{"formula": "Lu2SnC MAX phase", "xc": "r²SCAN", "cell volume per atom [Å³/atom]": 20.5}
{"formula": "KMo3O9", "sg": "C2/m, monoclinic", "xc": "r2SCAN+U", "cell volume per atom [Å³/atom]": 11.9}
{"formula": "Zr5Pb3Sb", "sg": "P63/mcm", "xc": "r²SCAN", "cell volume per atom [Å³/atom]": 23.1}
{"formula": "KLaSiS4", "sg": "P2_1, monoclinic", "xc": "r²SCAN", "cell volume per atom [Å³/atom]": 26.3}
{"formula": "MgAl2Se4", "sg": "Fd-3m", "xc": "r2SCAN+rVV10", "cell volume per atom [Å³/atom]": 22.0}
{"formula": "Cs2CuScBr6", "sg": "Fm-3m, cubic", "xc": "r²SCAN", "cell volume per atom [Å³/atom]": 31.0}
{"formula": "Cd2(HCO2)3(OH)", "sg": "P1, triclinic", "xc": "r²SCAN", "cell volume per atom [Å³/atom]": 11.7}
{"formula": "LaAuOTe", "sg": "P4/nmm, tetragonal", "xc": "r²SCAN", "cell volume per atom [Å³/atom]": 22.1}
{"formula": "Hg3Pb", "sg": "Pm-3m, cubic", "xc": "r²SCAN", "cell volume per atom [Å³/atom]": 26.2}
{"formula": "ZrOsH6", "sg": "F-43m, cubic", "xc": "r²SCAN", "cell volume per atom [Å³/atom]": 8.5}
{"formula": "KNd2CuS4", "sg": "Cmcm, orthorhombic", "xc": "r²SCAN", "cell volume per atom [Å³/atom]": 24.7, "measured": "volume 24.27 Å³/atom (diffraction)"}
{"formula": "Cs2LiAuO2", "sg": "Fmmm", "xc": "r²SCAN", "cell volume per atom [Å³/atom]": 25.5}
{"formula": "BaSc2F8", "sg": "Amm2, orthorhombic", "xc": "r²SCAN", "cell volume per atom [Å³/atom]": 18.5}
{"formula": "Ti3SiN2", "sg": "P-3m1, trigonal", "xc": "r²SCAN", "cell volume per atom [Å³/atom]": 11.5}
{"formula": "Th4Re3Tc3Al2", "sg": "P-6m2, hexagonal", "xc": "r²SCAN", "cell volume per atom [Å³/atom]": 19.6}
{"formula": "GaSbO3", "sg": "Pc, monoclinic", "xc": "r²SCAN", "cell volume per atom [Å³/atom]": 14.4}
{"formula": "BaMn2Bi2", "sg": "I4/mmm, tetragonal", "xc": "r²SCAN", "cell volume per atom [Å³/atom]": 30.0}
{"formula": "SrHgS2", "sg": "C2/m", "xc": "HSE", "cell volume per atom [Å³/atom]": 34.2}
{"formula": "KBrCl4", "sg": "I4/mcm", "xc": "r2SCAN+rVV10", "cell volume per atom [Å³/atom]": 28.9}
{"formula": "rhabdophane-type YPO4", "xc": "r²SCAN", "cell volume per atom [Å³/atom]": 14.2, "measured": "YPO4 (I41/amd): volume 11.90 Å³/atom (diffraction)"}
{"formula": "Li2Cd3SiAs4", "sg": "C2, monoclinic", "xc": "r²SCAN", "cell volume per atom [Å³/atom]": 22.1}
{"formula": "Y6Se5", "sg": "C2/m, monoclinic", "xc": "r²SCAN", "cell volume per atom [Å³/atom]": 25.3}
{"formula": "MoSeS", "sg": "P-6m2, hexagonal", "xc": "HSE06+D3", "cell volume per atom [Å³/atom]": 19.4}
{"formula": "Ag7CuI5Br3", "sg": "R3m, rhombohedral", "xc": "r2SCAN+rVV10", "cell volume per atom [Å³/atom]": 31.6}